Calculated properties

With GGA-PBEsol, we obtain for the (010) facet of La3O6Sc in Amm2 (film thickness 14.0 Å) (remark: doubtful: the cell's symmetry or starting geometry may have kept it from a lower structure) an ionization energy of 4.6 eV.
With HSE, we obtain for the (010) facet of dimagnesium silicate (Mg2SiO4) in Fddd (film thickness 7.0 Å) an ionization energy of 8.3 eV.
With r2SCAN+D3(BJ), we obtain for the (001) facet of Cd4MgO5 in I4/m (film thickness 6.9 Å) an ionization energy of 5.0 eV.
Calculations on the (100) facet of HgMgS2 in Pna2_1 (film thickness 14.2 Å) with optB86b-vdW yield an ionization energy of 6.1 eV.
With r2SCAN+rVV10, we obtain for a neutral Pd-on-Se antisite (Pd_Se) in a sheet of palladium(II) selenite (PdSeO3) (40-atom host supercell) (remark: doubtful) an ionization energy of 5.1 eV.
With LAK, we obtain for the (001) facet of Bi2MgO6 in P4_2/mnm (film thickness 19.6 Å) an ionization energy of 6.9 eV.
With DFT-LDA, we obtain for the (001) facet of Br3CdIn in Pnma (film thickness 15.1 Å) an ionization energy of 5.8 eV.
Calculations on the (001) facet of AuLaS2 in Pmma (film thickness 17.3 Å) with HISS yield an ionization energy of 5.2 eV.
Calculations on the (100) surface of Ge5Si in P21 (11.8 Å film, hydrogen-capped) with GAM yield an ionization energy of 4.8 eV.
Calculations on the (110) facet of Cl2FRb in P4/mmm (film thickness 14.0 Å) with HSE yield an ionization energy of 7.3 eV.
Calculations on a freestanding sheet of platinum(IV) selenide (PtSe2) in R-3m (layer count 2) with v2-sregTM yield an ionization energy of 5.5 eV.
Calculations on the (110) surface of Li4IrO4 in I4/m (10.1 Å film) with HSE (remark: not the ground state) yield an ionization energy of 5.0 eV.
With r²SCAN, we obtain for the (010) facet of CuInSe3Sr in P2_1/m (film thickness 4.0 Å) an ionization energy of 5.3 eV.
Calculations on a freestanding sheet of MoS10Sn4 in C2/m (1-layer slab) with HSE yield an ionization energy of 6.8 eV.
With r2SCAN+D3(BJ), we obtain for the (110) surface of CdCN2 in I-42d (3.4 Å film) an ionization energy of 5.6 eV.
With GGA-PBEsol, we obtain for the (10-10) facet of Cs2F6Pb in P-3m1 (film thickness 11.1 Å) an ionization energy of 7.5 eV.
As measured, SiO2 (amorphous) has an ionisation energy of 9.4 eV. With GGA-PBEsol, we obtain for the (100) facet of stishovite (silicon(IV) oxide) (film thickness 8.4 Å) an ionization energy of 8.7 eV.
Calculations on the (100) facet of BaFeLaO4 in I4mm (film thickness 7.5 Å) with HISS (remark: doubtful: this k-mesh is coarse for a metal) yield an ionization energy of 4.9 eV.
With r2SCAN+D4, we obtain for the (110) facet of barium fluosilicate (BaSiF6) in Fm-3m (film thickness 12.1 Å) an ionization energy of 7.9 eV.
With r²SCAN, we obtain for the (100) facet of Be2P4SiSn in I-4 (film thickness 13.1 Å) an ionization energy of 5.2 eV.
With r2SCAN+D3(BJ)-ATM, we obtain for the (010) facet of As4La5P in Immm (film thickness 6.1 Å) an ionization energy of 3.7 eV.
Calculations on the (110) surface of HfSnS3Se in Imm2 (10.4 Å film) with TASK yield an ionization energy of 6.3 eV.
With r2SCAN+D3(BJ), we obtain for a sheet of Hf2SnSe6 in P-31m (2 layers) an ionization energy of 6.1 eV.
In the lab, Sn2S3 (Pnma) shows an ionisation energy of 4.66 eV (single crystal, XPS valence band edge and secondary electron cutoff). Calculations on a freestanding sheet of ditin trisulfide (Sn2S3) in P2_1/m (layer count 2) with r2SCAN+rVV10 yield an ionization energy of 5.7 eV.